Al2BeSiN4 (I-4) was studied in diffusion Monte Carlo on cohesion (with LDA's fixed nodes, against r²SCAN), where its correction by diffusion Monte Carlo to the cohesive energy equals -0.01 eV per atom.

intermetallic Sc2Co (I4/mcm) was studied in r2SCAN meta-GGA, where its density equals 4.39 g/cm³, its energy above competing phases equals 65 meV/atom, its cohesive energy equals 4.38 eV/atom and its states at Fermi level equals 0.97 per eV per atom.

Within HSE06 hybrid DFT, intermetallic K3LiPb4 (Cmcm) is found to have a calculated least direct gap of 0.70 eV and a calculated band gap with spin-orbit coupling of 0.48 eV.

Within r2SCAN meta-GGA, orthorhombic LaGaO3 (Pnma) is found to have an energy of formation of -3.0 eV/atom.

CaSb4Te7 (P-3m1) was studied in HSE06 hybrid DFT, where its calculated band gap equals 0.6 eV.

Within r2SCAN meta-GGA, intermetallic BaPdIn3 (Cmcm) is found to have a shear modulus of 23 GPa and a Young's modulus of 60 GPa.

Within HSE06 hybrid DFT, BaSr3SbAsO (I4mm) is found to have a calculated least direct gap of 1.40 eV.

skutterudite Ge3Ir2S3 was studied in r²SCAN+rVV10, where its net moment equals 0.0 μB/atom.

Within HSE06 hybrid DFT, Sr3VO6 (Cm) is found to have a volume of 17 Å³/atom.

The (201) surface of SrPd2Sb2 (P4/nmm) was studied in r2SCAN meta-GGA, where its surface energy equals 0.8 J/m2.

CsCa(N3)3·H2O (P-1) was studied in r2SCAN meta-GGA, where its net moment equals 0.0 μB/atom.

Within r²SCAN+U+rVV10, NH10Fe3S2O14 (C2) is found to have a largest atomic moment of 4.03 μB, a magnetisation of 0.00 T and a lead of parallel spins over the best other order of -80 meV per magnetic atom.

Within HSE06 hybrid DFT, SrCaC2O6 (Pmc21) is found to have a calculated band gap of 6.8 eV.

A (10-2)-oriented surface of yttrium iridium oxide (Y2IrO6) (P21/c) was studied in r2SCAN meta-GGA, where its surface energy equals 0.7 J/m2.

Within r²SCAN+U, Li5Fe7O12 (C2) is found to have an energy of formation of -1.8 eV/atom.

Sr2GeS4 (P21/m) was studied in r2SCAN meta-GGA, where its net moment equals 0.0 μB/atom.

Within PBEsol+DMFT at 600 K with a fixed double counting, paramagnetic, Fe7Co2 (P-3m1) is found to have a paramagnet's gap by DMFT of 0.0 eV, a largest instantaneous local moment along one axis by DMFT of 2.52 μB and a lasting local moment by DMFT of 2.12 μB.

Within r²SCAN+rVV10, Pt3PbSnSe2 (R-3m) (no spin) is found to have a bulk modulus of 79 GPa.

intermetallic AcAg2Bi2 (P4/nmm) was studied in r²SCAN+rVV10, where its net moment equals 0.0 μB/atom.

magnesium scandium aluminum oxide (MgScAlO4) (R3m) was studied in AFQMC on cohesion (against r²SCAN), where its correction by AFQMC to the cohesive energy equals -0.05 eV per atom.

Within r²SCAN+U, delafossite CuLaO2 is found to have a net moment of 0.0 μB/atom.

Within r²SCAN+rVV10, the Ba3SiI2(010) surface (Fddd) is found to have a surface energy of 0.4 J/m2.

orthorhombic SiP was studied in HSE06 hybrid DFT, where its calculated band gap equals 1.9 eV. When SiP (Cmc21) is measured, the band gap is 1.71 eV.

Within AFQMC on cohesion (against r²SCAN), matlockite-type SrClF (P4/nmm) is found to have a correction by AFQMC to the cohesive energy of -0.02 eV per atom.

Ba2Sb2O7 (Imma) was studied in r²SCAN, harmonic, where its lowest optical phonon at Γ (negative if imaginary) by r2SCAN equals 42 cm⁻¹, its highest phonon at Γ without the LO shift by r2SCAN equals 735 cm⁻¹, its lowest phonon among the waves that double the cell (negative if imaginary) by r2SCAN equals 46 cm⁻¹, its most imaginary phonon (negative, or 0 if there is none) by r2SCAN equals 0 cm⁻¹, its top of the phonon spectrum by r2SCAN equals 755 cm⁻¹ and its mean phonon frequency by r2SCAN equals 324 cm⁻¹.

defect chalcopyrite Ga2MnSe4 was studied in r²SCAN+rVV10, where its largest atomic moment equals 4.27 μB, its magnetisation equals 0.00 T and its lead of parallel spins over the best other order equals -9 meV per magnetic atom. Experiment gives it an ordered moment of 4.8 μB (for Mn, neutron powder diffraction at 4.2 and 3 K).

intermetallic Nd2Fe15Al2 (R-3m) was studied in r2SCAN meta-GGA, where its density equals 7.16 g/cm³, its energy above competing phases equals 102 meV/atom and its states at Fermi level equals 0.79 per eV per atom.

the SeI3(20-1) surface (C2/m) was studied in r²SCAN+rVV10, where its surface energy equals 0.2 J/m2.

wurtzite AlN (P63mc) (temperature: 300) was studied in r2SCAN meta-GGA, where its lattice thermal conductivity along c at 300 K by the Boltzmann equation in r2SCAN equals 308.54 W/(m K). Measurements on AlN (P63mc) find a thermal conductivity of 180 W/(m K) (ceramic, sintered).

Within GGA-PBEsol, intermetallic Zr3Cr2Ga6 (Pmmn) is found to have an energy of formation of -0.5 eV/atom.

Within r2SCAN meta-GGA, a (110)-oriented surface of barium hafnium titanium oxide (Ba8HfTi7O24) (I4mm) is found to have a surface energy of 1.4 J/m2.

Within r2SCAN meta-GGA, platinum silver silicide (Pt5AgSi) (P4/mmm) is found to have a bulk modulus of 218 GPa.